Computed values

formula; space group; system; theory; remark; result; experimental value
monoclinic TeSe₃O₁₂; P2, no. 3; strained +1.5% in shear between [001] and [010]; HSE06 hybrid DFT; -; calculated band gap E_g 2.81 eV; -
rhombohedral TlAlK₂I₆; R3, no. 146; -; r2SCAN meta-GGA; doubtful; hole eff. mass (directional harmonic avg.) 1.530 m_0; -
KMgSb; P4/nmm; -; DD-r2SCANH; -; calculated smallest direct gap 2.298 eV; -
triclinic TiZrHfTe₃S₃; P1, no. 1; -; r2SCAN+D3(BJ); -; "density of states N(E) averaged over approximately E_F ± 0.4 eV 0.214 states/eV per atom; maximum zone-centre vibrational frequency of the computational cell 314.6 cm⁻¹; enthalpy of mixing ΔH_mix from the P312 end members HfZrTiS₆ and HfZrTiTe₆ 15.66 meV per atom"; -
chalcopyrite copper aluminum sulfide; -; -; HSE06 hybrid DFT; -; calculated band gap E_g 3.18 eV; band gap = 3.5 eV (chalcopyrite)
α-Zr₂N₂S; -; -0.8% [0001] uniaxial strain; M06-2X; -; calculated smallest direct gap 5.255 eV; -
orthorhombic WZrSi; Pnma, no. 62; -; DFT (PBEsol); -; bulk modulus K 202 GPa; -
Mg2Cd5STe6; R3m; +1.2% biaxial strain in the (0001) plane; HSE06 hybrid DFT; -; lowest optical phonon frequency at Γ (imaginary shown as negative) 18.10 cm⁻¹; -
trigonal ordered In₀.₂₅Ga₀.₆₂₅Al₀.₁₂₅As; P3m1, no. 156; in the In₂Ga₅AlP₈ lattice; HSE06 hybrid DFT; -; calculated smallest direct gap 1.064 eV; -
tetragonal ordered Mg₀.₅Hg₀.₅Te; I4̄2d, no. 122; -; DFT (PBEsol); doubtful; "mean electronic dielectric constant ε_∞ 8.952; direction-averaged lattice contribution to the thermal conductivity at 300 K 1.155 W/m-K; lattice thermal conductivity perpendicular to the c axis at 300 K 1.164 W/m-K; lattice thermal conductivity parallel to c (300 K) 1.136 W/m-K; average κ_L at 300 K (isotopically pure) 1.161 W/m-K; long-wavelength index of refraction (isotropic average) 2.992"; -
orthorhombic SnNi₂Sc₂; Immm, no. 71; -; r2SCAN meta-GGA; -; mean atomic volume 17.1 Å^3/atom; SnNi2Sc2 (P4/mbm): volume = 17.00 Å³/atom (diffraction)
V2GeN; P63/mmc; on the lattice of Ti2GeN; DFT (PBEsol); -; lowest optical phonon frequency at Γ (imaginary shown as negative) 60.34 cm⁻¹; -
W2MoC2Si; Amm2; -; HSE06 hybrid DFT; -; density of states N(E) averaged over approximately E_F ± 0.2 eV 0.260 states/eV per atom; -
rhombohedral ordered Cd₀.₈Mg₀.₂S₀.₆Te₀.₄; R3m, no. 160; -; HISS+SOC; -; "calculated smallest direct gap 0.851 eV; hole eff. mass (directional harmonic avg.) 0.277 m_0"; -
monoclinic ordered CdSiP₀.₅Sb₁.₅; C2, no. 5; -; MACE-MPA-0 (machine-learned potential); -; enthalpy of formation 0.00 eV per atom; -
beta-mercuric sulfide; F4̄3m, no. 216; strained +2.4% in shear between [110] and [001]; r2SCAN meta-GGA; -; "E_strained − E_unstrained 1.034 meV per atom; shear stress 0.541 GPa"; -
GaB4As5; Cm; -; r2SCAN+D4+SOC; -; hole eff. mass (directional harmonic avg.) 0.229 m_0; -
L12 Fe3Ga; Pm-3m; -; HSE06 hybrid DFT; -; calculated band gap E_g 0.00 eV; -
monoclinic ordered BeGeP₁.₅Sb₀.₅; C2, no. 5; -; HSE06 hybrid DFT; -; average nearest-neighbor distance around Ge (CN = 4) 2.406 Å; -
monoclinic Mo₂CaO₅; P2₁/m, no. 11; +3% biaxial strain parallel to (100), zero out-of-plane strain; PET-MAD-S 1.6 (machine-learned potential); without LO-TO splitting; ω_max(Γ) 803 cm⁻¹; -
cubic AlSrO₃; Pm3̄m, no. 221; strained +1.5% in shear between [110] and [001]; r2SCAN meta-GGA; without LO-TO splitting; ω_max(Γ) 632 cm⁻¹; -
LiRhSe2; P-3m1; -; EV93; -; hole eff. mass (directional harmonic avg.) 0.940 m_0; -
CoPdCu2N; P4/mmm; -4.5% biaxial strain in the (001) plane, other dimensions held; DFT (PBEsol); without LO-TO splitting; ω_max(Γ) 714 cm⁻¹; -
monoclinic ordered In₀.₅Ga₀.₅P₀.₅Sb₀.₂₅As₀.₂₅; P2, no. 3; -; DFT-LDA; -; enthalpy of formation -0.19 eV per atom; -